Calculated properties

At the PBE level, GaAlNAs [P3m1, #156] shows a lattice constant a of 3.559 Å, a lattice constant c of 6.048 Å, a density of 4.647 g/cm³, a mean distance to the nearest neighbour of 2.108 Å, a shortest distance from As to its first shell of neighbours of 2.347 Å and a longest distance from As to its first shell of neighbours of 2.503 Å.
According to PBEsol, Au3Ag2In2Sn3 [Pm, #6] has a volume of 21.8 Å³/atom.
At the PBEsol level, Pb2GaNbO6 [Amm2, #38] shows a formation energy of -1.91 eV/atom.
According to PET-OMAD-S (machine-learned potential), Al2GaP2As [P3m1] (+1.5% biaxial strain in the (10-10) plane) has a volume of 21.6 Å³/atom.
At the PW91 level, RbLiBa2Cl6 [P4/mmm, #123] (at 3 GPa) shows a theoretical band gap of 3.43 eV.
According to AM05, HfZr3CN3 [Amm2] has a theoretical band gap of 0.00 eV.
According to AM05, NiCu4 [R-3m] (remark: doubtful: it includes the strain energy of another functional's geometry) has a formation energy of 0.00 eV/atom.
At the Stillinger-Weber (force field) level, Zn3S2Te [I-4m2, #119] shows a shear modulus (Hill average) of 29.04 GPa, a Young's modulus (Hill average) of 78.65 GPa, an elastic constant C11 of 167.5 GPa, an elastic constant C12 of 62.30 GPa, an elastic constant C13 of 68.28 GPa and an elastic constant C33 of 100.4 GPa.
According to LDA, α-quartz GeO2 [P3121, #152] has a volume of 12.8 Å³/atom. Experiment gives it a volume of 13.53 Å³/atom (diffraction).
At the CHGNet 0.3.0 (machine-learned potential) level, La2TiGaO6 [P4/mmm, #123] shows a volume of 12.2 Å³/atom.
At the BLYP level, Mg2ZnO3 [P-3m1, #164] (uniaxially strained by -3.6% along [0001]) shows a theoretical band gap of 3.02 eV.
At the HSE06 level, Cu2GaAlO4 [P-3m1] (-1.2% biaxial strain in the (0001) plane) shows a theoretical band gap of 2.94 eV. When unstrained CuAl0.5Ga0.5O2 (alloy, R-3m) is measured, the band gap is 2.84 eV (optical absorption).